Calculated properties

crystal  symmetry  case  theory  atomic volume [Å³/atom]  measured
La2Ir3CuZn4  P-4m2  -  optPBE-vdW  19.1  -
TiFe3Al2  P4/mmm  -  PET-OMat-S (machine-learned potential)  12.3  -
Nb6FeBi2  P-62m  -  GGA-PBEsol  18.5  -
CaPt2GeSi  P4/nmm  -  MS1  17.9  -
Ge5Si10C  P3m1  +2% biaxial strain in the (0001) plane  r²SCAN  20.4  -
Hf3Ga2  P4/mbm  -  mBEEF  18.8  -
carbon ditelluride  Cmce  -  LDA  27.6  -
lithium niobite  P63/mmc  +1.5% uniaxial strain along [1-100]  r²SCAN  9.6  unstrained LiNbO2 (P63/mmc): volume = 9.66 Å³/atom (diffraction)
LiSeO2F  P21/m  -  HSE  14.6  -
Fe4Pt6CoNi  P4/mmm  at 2 GPa  GGA-PBEsol  13.1  -
ordered NaIn0.5Ga0.5Te2  Fmm2  -  HSE  36.3  -
SrMg5Pb2O  Cm  -  GGA-PBEsol  22.1  -
NbW2S5Te  Cm  -1.5% biaxial strain in the (010) plane  rev-vdW-DF2  19.2  -
TiS2  R-3m  at 3 GPa  BEEF-vdW  20.1  TiS2 (C2/m) at ambient pressure: volume = 39.12 Å³/atom (diffraction)
Pd2CuSn  Fm-3m  at 4 GPa  OFR2  14.8  -
ZrNiSi3  Cmmm  at 6 GPa  r²SCAN  14.4  -
mercury oxide  P3221  +1.5% biaxial strain in the (10-10) plane  vdW-DF-C09  15.1  unstrained HgO (Imm2): volume = 16.13 Å³/atom (diffraction)
SnSi5C6  R3  -1% uniaxial strain along [0001]  PET-OMAD-S (machine-learned potential)  11.1  -
VZrInAl  P4mm  -  r2SCAN+SOC  18.0  -
BeCd6Te7  R3  -  optPBE-vdW  34.2  -
Zr3Te  I-4  -  GGA-PBEsol  22.2  -
Mo2In2C  P63/mmc  -  PET-OMAD-S (machine-learned potential)  16.3  -
CuCd2ScTe4  I-42m  -  HSE03  33.1  -
Rb2HgRuF6  Fm-3m  -  r²SCAN  21.1  -
Rb2AgAuH6  I4/mmm  -  GGA-PBEsol  15.1  -
zinc diphosphide  Pna21  -  PET-MAD-S 1.6 (machine-learned potential)  19.7  ZnP2 (P41212): volume = 19.99 Å³/atom (diffraction)
RuPtCoAl3  P4mm  -1.5% biaxial strain in the (001) plane  PET-OMat-S (machine-learned potential)  13.1  -
yttrium oxytelluride  I4/mmm  +1% biaxial strain in the (110) plane  vdW-DF-cx  19.0  -
SnMoS2Te2  P-6m2  -  BEEF-vdW  25.6  -
VCrC  P-31m  -  r²SCAN  10.2  -
CF5NS2  P-1  at 3 GPa  PET-OMAD-S+D3(BJ) (machine-learned potential)  12.4  CF5NS2 (P-1) at ambient pressure: volume = 15.72 Å³/atom (diffraction)
AuCu2GaS4  I-42m  -  MS-PBEl  19.3  -